At the PET-MAD-S 1.6 (machine-learned potential) level, Pb₅SSeTe₃ (I4mm, #107) ([001] axis strained uniaxially by -1.6%) shows a volume of 32.0 A^3/atom. At the PET-OMAD-S (machine-learned potential) level, Al₄Ti₈CN₃ (P2/m, #10) (biaxially strained by +1% in the (001) plane) shows a volume of 13.2 A^3/atom. At the PBE level, GaInPSb (Pmm2, #25) shows a volume of 28.1 A^3/atom. At the vdW-DF-cx level, Hf5Zr2N7 (C2/m) (at 9 GPa) shows a volume of 11.3 A^3/atom. At the PBEsol level, Ir2TlPb2 (P-3m1) (+2.4% uniaxial strain along [0001]) shows a volume of 21.4 A^3/atom. At the PBEsol level, GeSi₅N₈ (Pm, #6) ([010] axis strained uniaxially by +2%) shows a volume of 10.9 A^3/atom. According to PBE+U, thortveitite-type Mn₂P₂O₇ has a volume of 11.9 A^3/atom. In the lab, it shows a volume of 11.45 Å³/atom (diffraction). According to PBE, LaO (Fm-3m) has a volume of 17.2 A^3/atom. At the SevenNet-l3i5 (machine-learned potential) level, Pb5S4Se (C2/m) (+1.5% biaxial strain in the (001) plane) shows a volume of 28.2 A^3/atom. According to PBE, GaIn₃PSb₃ (Pmm2, #25) ([001] axis strained uniaxially by +3.6%) has a volume of 32.6 A^3/atom. At the PET-OMat-S (machine-learned potential) level, SnZnO₃ (R32, #155) (at a pressure of 5 GPa) shows a volume of 11.5 A^3/atom. According to MACE-MPA-0 (machine-learned potential), Co₇Mn (Cmm2, #35) has a volume of 11.0 A^3/atom. At the SevenNet-0 (machine-learned potential) level, CuCoNb (Imma, #74) shows a volume of 13.2 A^3/atom. At the r2SCAN+D3(BJ) level, TaInCa₂O₆ (P4/mmm, #123) shows a volume of 13.2 A^3/atom. At the EAM (force field) level, FeNi₃ (R-3m, #166) shows a volume of 11.1 A^3/atom. In the lab, FeNi3 (Pm-3m) shows a volume of 11.14 Å³/atom (diffraction). According to PBEsol, Zn₄PtMn₃ (Cmmm, #65) has a volume of 13.2 A^3/atom. At the PBEsol level, SnPb2Ge3 (I-4m2) (+3% uniaxial strain along [100]) shows a volume of 30.9 A^3/atom. According to PBE, Ge₃SiO₈ (C2, #5) ([100] axis strained uniaxially by +1%) has a volume of 15.7 A^3/atom. According to PBE, B2 AlCo (Pm-3m, #221) (biaxially strained by -0.5% in the (001) plane) has a volume of 11.5 A^3/atom. According to PBE, Ni₂CoB₃ (Amm2, #38) (biaxially strained by +1% in the (001) plane) has a volume of 8.1 A^3/atom. According to r2SCAN, Nb₄TaN₅ (Cm, #8) (biaxially strained by -3% in the (001) plane) has a volume of 10.4 A^3/atom. At the PBE level, Ag3CuAl8 (C222) (+1.6% biaxial strain in the (001) plane) shows a volume of 17.4 A^3/atom. According to PBEsol, NiSe (Fm-3m, #225) (biaxially strained by +0.5% in the (001) plane) has a volume of 14.8 A^3/atom. In the lab, unstrained NiSe (P63/mmc) shows a volume of 15.55 Å³/atom (diffraction). According to PBEsol, MnGa (Pm-3m, #221) (remark: not the ground state) has a volume of 13.3 A^3/atom. According to MACE-MPA-0 (machine-learned potential), ZnCdMg₆O₈ (C2/m, #12) ([100] axis strained uniaxially by +0.75%) has a volume of 10.3 A^3/atom. According to PBE, RbNbF3 (Pm-3m) (at 12 GPa) has a volume of 14.6 A^3/atom. At the GFN1-xTB (tight binding) level, InGa4P3As2 (R3m) (-1% biaxial strain in the (10-10) plane) shows a volume of 23.1 A^3/atom. According to PBEsol, BP (P63/mmc) has a volume of 10.1 A^3/atom. Measurements on BP (F-43m) find a volume of 11.77 Å³/atom (diffraction). At the SevenNet-0 (machine-learned potential) level, ThGe₂ (I4₁/amd, #141) (biaxially strained by -0.75% in the (001) plane) shows a volume of 23.1 A^3/atom. According to MACE-MPA-0 (machine-learned potential), NbAuAg₂O₄ (P-6m2, #187) has a volume of 14.8 A^3/atom. According to r2SCAN, Ga₂InPSb₂ (Imm2, #44) ([100] axis strained uniaxially by +2.4%) has a volume of 28.1 A^3/atom. According to r2SCAN, In4AlAs5 (I-4m2) has a volume of 27.3 A^3/atom.